Formula & Space group & System & Functional & Volume [Å³/atom] & measured \\
\hline
CdHg₃Se₄ & P4̄3m, No. 215 & -1% biaxial strain in the (001) plane & DFT (LDA) & 27.9 & - \\
Sc2O3 & R-3 & - & DFT-PBE & 12.6 & Sc2O3 (Ia-3): volume = 11.92 Å³/atom (diffraction) \\
BaSrTi2O6 & Pmm2 & +2.4% uniaxial strain along [001] & DFT-r2SCAN & 12.7 & - \\
TiCoAgAl & P4mm, No. 99 & - & DFT-PBEsol & 14.0 & - \\
NaO & P4₂/mmc, No. 131 & - & DFT-PBEsol & 16.5 & NaO (P-62m): volume = 12.40 Å³/atom (diffraction) \\
willemite-II Si₃N₄ & I4̄3d, No. 220 & -0.5% biaxial strain in the (001) plane & DFT-PBEsol & 9.6 & unstrained Si3N4 (P63/m): volume = 10.42 Å³/atom (diffraction) \\
LiMg₂Zn & Fm3̄m, No. 225 & - & DFT-PBE & 18.1 & - \\
CdIn₂SnO₆ & P6̄m2, No. 187 & - & DFT-PBE & 14.4 & - \\
HfTi3O8 & Immm & +2.25% biaxial strain in the (001) plane & DFT-PBEsol & 11.3 & - \\
rock-salt LiBr & Fm3̄m, No. 225 & - & rSCAN & 20.7 & volume = 20.81 Å³/atom (diffraction) \\
SnSiO4 & R-3m & at 2 GPa & DFT-r2SCAN & 21.9 & - \\
LaFe₄Sb₁₂ & Im3̄, No. 204 & - & MACE-MPA-0 (machine-learned potential) & 22.5 & - \\